Calculated properties

Crystal	Symmetry	System	Method	Remark	Calculated band-gap energy [eV]	measured
YSc2InN4	P4mm	+2.25% biaxial strain in the (001) plane	HSE06	-	1.48	-
Ca$_{3}$NP	P6$_{3}$/mmc	-	r²SCAN50	-	3.62	-
HfRu$_{2}$TiO$_{8}$	Cmm2	-	HLE17	-	0.00	-
In$_{2}$GaP$_{2}$Sb	I$\bar{4}$m2	at 0.5 GPa	HSE06	-	0.82	-
Sc3ZrCu2	P4/mmm	+1.2% biaxial strain in the (001) plane	LDA (VWN)	-	0.00	-
ordered Al$_{0.5}$Ga$_{0.5}$N	Pmn2$_{1}$	-	r2SCAN	-	3.44	-
HfSn$_{2}$SiO$_{8}$	Cmm2	-	HSE06	-	3.87	-
ordered PtGe$_{0.5}$Si$_{0.5}$	Cm	-	WC	-	0.00	-
CdZnGeSe$_{4}$	I$\bar{4}$	+1.2% uniaxial strain along [100]	rSCAN	-	1.27	-
Rb$_{2}$BaThS$_{4}$	P2/m	-	HISS	-	3.51	-
ZrCdNAs	R$\bar{3}$m	on the lattice of ThCdNAs	HSE06	doubtful	0.24	-
In$_{2}$AlGa$_{3}$P$_{4}$Sb$_{2}$	Cm	-	r2SCAN	-	0.00	-
antimonselite (Sb$_{2}$Se$_{3}$)	-	-	HSE06+D3(BJ)	-	1.36	band gap = 1.2 eV (300 K)
TiWCN	I4$_{1}$md	-	rev-vdW-DF2	-	0.00	-
Ca$_{3}$AlN$_{3}$	P4/mmm	+2% uniaxial strain along [001], other dimensions held	HSE06	-	0.00	-
FeB-type HfSi	Pnma	+3.38% shear strain between [010] and [100]	HSE12s	-	0.00	-
HgZnSe2	P3m1	-	r²SCAN0	-	1.42	-
loellingite FeAs$_{2}$	-	at 4 GPa	PBEsol	-	0.23	FeAs2 (Pnnm) at ambient pressure: band gap = 0.22 eV (298 K)
SnSi2	Imm2	-	GLLB-SC	-	0.63	-
ordered Al$_{0.5}$In$_{0.5}$N	P$\bar{4}$m2	-	LDA	-	1.33	Al0.5In0.5N (alloy, wurtzite, P63mc): optical gap = 2.56 eV (film, sputtered on sapphire, degenerate n-type 10^20-10^21 cm-3, Burstein-Moss shifted)
RbHS	R3m	-	HSEsol	-	4.06	-
BaTiN2	I-42d	-	RS-DDH	-	2.81	-
Ga₂InAlAs₃Sb	No. 38	(001) in-plane biaxial strain of +4.5%	HSE06	-	0.26	-
Lu2SiO5	I41/amd	on the lattice of Sc2SiO5	HSE06	-	4.84	unstrained Lu2SiO5 (C2/c): optical gap = 6.6 eV (8 K)